According to r2SCAN+U, Zr$_2$MoO$_6$ (space group #2) has a bulk modulus B of 229 GPa.
At the Boltzmann equation in r2SCAN+U level, Ag2CuFeO4 (space group P2/m) (temperature: 300, grain: 1) (remark: without scattering by spins) shows a Tr(κ$_{ph}$)/3 at room temperature from the phonon Boltzmann equation at the r2SCAN+U level of 21.76 W/m·K, a smallest principal value of the lattice thermal conductivity tensor at room temperature from the Boltzmann transport equation with r²SCAN+U of 17.11 W/m·K, a ratio of maximum to minimum directional lattice thermal conductivity at room temperature from the Boltzmann transport equation with r2SCAN+U of 1.78 and a mean LTC in 1 nm grains at room temperature from Boltzmann transport calculations using r2SCAN with a Hubbard U correction of 1.37 W/m·K.
According to derived from AMSET without the carriers' screening of phonons (r2SCAN's bands fitted to HSE06's, with spin-orbit coupling), and from the phonons' Boltzmann equation (r2SCAN+rVV10), SiTeS (space group #57) (temperature: 300) has an n-type zT_max at 600 K with κ$_{lat}$ extrapolated from 300 K of 0.202.
According to r2SCAN+rVV10, wurtzite zinc sulfide has a lattice thermal conductivity along the most conductive direction at room temperature (BTE, r2SCAN) of 38.30 W/m·K.
At the r2SCAN+rVV10 level, In2Te (space group P-3m1) shows a shear modulus of 18 GPa and an elastic modulus (E) of 45 GPa.
At the r²SCAN level, TaZn$_2$Al (space group #123) shows a magnetic moment of 0.0 μ_B/atom.
At the r²SCAN level, Cs$_3$FeO$_3$ (space group #14) shows a volume of 24 Å³ per atom.
According to r2SCAN0, Ba2ZnO3 (space group C2/c) has a calculated band-gap energy of 5.6 eV.
At the r²SCAN level, scheelite-type strontium chromate shows a volume of 14 Å³ per atom. Experimentally, SrCrO4 (P21/c) has a volume of 14.26 Å³/atom (diffraction).
At the r²SCAN level, CaMnPF (space group #129) shows a shear modulus of 41 GPa and an elastic modulus (E) of 103 GPa.
According to r²SCAN, PtGa (space group #198) has a formation energy from the elements of -0.7 eV atom⁻¹. In experiments on it, the formation enthalpy is -114.6 kJ/mol (298 K, direct synthesis calorimetry).
At the r2SCAN+rVV10 level, CdCN$_2$ (cadmium cyanamide) (space group #166) shows a maximum acousto-optic figure of merit M$_2$ for longitudinal waves of 1.09 10⁻¹⁵ s³/kg, a maximum Brillouin figure of merit n⁷p²/(ρv) of 207.2 10⁻⁹ m² s/kg, a pressure dependence of the mean index of refraction d⟨n⟩/dP of 2.21 10⁻³ per GPa and a stress-optical constant C$_{max}$ of 63.97 per TPa.
According to r²SCAN, BiMg2O2(PO4) (space group Cmcm) has a bulk modulus B of 97 GPa.
At the r2SCAN with independent particles and HSE06's gap level, MgGe(BO$_3$)$_2$ (space group #148) shows a reciprocal dispersive power of 74.5, a variation of the optical absorption onset with polarisation of 0.78 eV, an independent-particle electronic dielectric constant of 3.01, a theoretical maximum solar cell efficiency for a film 500 nm thick of 0.0 % and an α(589 nm) of 0.00 per μm.
At the r²SCAN level, CsMg$_4$P$_3$ (space group #123) shows a D$_{calc}$ of 2.66 g/cm^3, a ΔE vs. competing phases of -4 meV per atom and a cohesive energy (E$_{coh}$) of 3.02 eV atom⁻¹.
At the r²SCAN level, NaCl-type zirconium monoarsenide shows a formation energy from the elements of -1.3 eV atom⁻¹.
At the r²SCAN level, Cu2InS3 (space group Fdd2) shows a shear modulus of 26 GPa and an elastic modulus (E) of 70 GPa.
According to the Boltzmann equation for a metal (r2SCAN, scaled by Ziman's formula, with PBEsol's spin-orbit correction), HfZr$_2$C$_3$ (space group #164) has an electrical resistivity due to phonon scattering at 77 K in the Ziman approximation, using r2SCAN with any correction for spin-orbit interaction of 0.92 uOhm cm.
At the PBEsol level, anti-ThCr2Si2-type La$_2$BiO$_2$ shows a formation energy from the elements of -2.7 eV atom⁻¹.
According to r²SCAN, LaSiO (space group P4/nmm) has a D$_{calc}$ of 4.89 g/cm^3, a ΔE vs. competing phases of 287 meV per atom, a cohesive energy (E$_{coh}$) of 5.84 eV atom⁻¹ and a N(E$_F$) of 0.41 per eV per atom.
At the G₀W₀@r2SCAN level, TiSb$_{12}$O$_{20}$ (space group #197) shows a G₀W₀ onset energy for fast impact ionization by hot electrons of 6.91 eV, a one-shot GW band gap adopted for the impact-ionization rate calculation of 3.74 eV, a G0W0 onset of fast hole-initiated impact ionisation of 6.2 eV and a hot-electron lifetime 15 eV above the conduction band edge (G0W0) of 0.74 fs.
At the Boltzmann equation in the hybrid HSE06 level, BaHgO$_2$ (space group #166) shows a relative coherence contribution to the lattice thermal conductivity at room temperature (BTE, HSE06) of 1.81 %, a lattice thermal conductivity anisotropy ratio κ$_{max}$/κ$_{min}$ at room temperature (BTE, HSE06) of 1.74, a smallest principal value of the HSE06 BTE lattice thermal conductivity tensor at room temperature of 5.68 W/m·K, a mean fractional phonon linewidth ⟨Γ/ω⟩ at room temperature from HSE06 of 3.8 % and a κ$_l$,avg (HSE06, T = 300 K) of 7.08 W/m·K.
At the Boltzmann equation in r2SCAN level, BaBi$_2$O$_6$ (space group #162) shows a fractional contribution of intermode tunnelling to κ$_{ph}$ at room temperature from the phonon Boltzmann equation in r2SCAN of 3.36 %, a lattice thermal conductivity anisotropy ratio κ$_{max}$/κ$_{min}$ at room temperature (BTE, r2SCAN) of 1.89, a lowest principal lattice thermal conductivity at room temperature from the phonon Boltzmann equation with r2SCAN force constants of 2.62 W/m·K, an average phonon broadening relative to mode frequency at room temperature from the BTE with the r2SCAN functional of 1.47 %, a r2SCAN BTE lattice thermal conductivity at room temperature, averaged over x, y and z of 4.17 W/m·K and a direction-averaged κ$_L$ (r2SCAN, 300 K, 20 nm grains) of 2.01 W/m·K.
According to r²SCAN, WFe2 (space group P63/mmc) has a D$_{calc}$ of 12.68 g/cm^3, a ΔE vs. competing phases of 133 meV per atom, a cohesive energy (E$_{coh}$) of 5.63 eV atom⁻¹ and a N(E$_F$) of 0.66 per eV per atom.